Simulation summary

Calculations on Ba₂OsInO₆ (Fm3̄m) with MACE-MPA-0 (machine-learned potential) (remark: not the ground state) yield an average volume per atom of 14.5 Å³/atom. Calculations on Nb₄MoSi (Cmmm) with vdW-DF3-opt1 yield an average volume per atom of 16.5 Å³/atom. With PET-OMat-S (machine-learned potential), we obtain for CoSn₂ (I4/mcm) an average volume per atom of 18.6 Å³/atom. Experimentally, it has a volume of 18.42 Å³/atom (diffraction). Calculations on VRh₃ (P6₃/mmc) with GGA-PBEsol yield an average volume per atom of 13.2 Å³/atom. As measured, VRh3 (Pm-3m) has a volume of 13.55 Å³/atom (diffraction). Calculations on CuAlF₆ (R3̄) with r²SCAN+D3(BJ)-ATM yield an average volume per atom of 10.5 Å³/atom. Calculations on HfNi₆Ga (P4/mmm) with GGA-PBEsol yield an average volume per atom of 11.7 Å³/atom. Calculations on InP (P4₂/mnm) with DFT-LDA yield an average volume per atom of 26.0 Å³/atom. In the lab, InP (F-43m) shows a volume of 25.41 Å³/atom (diffraction). Calculations on Mg₅PdIn (P4/mmm) with HSE06 hybrid DFT yield an average volume per atom of 21.4 Å³/atom.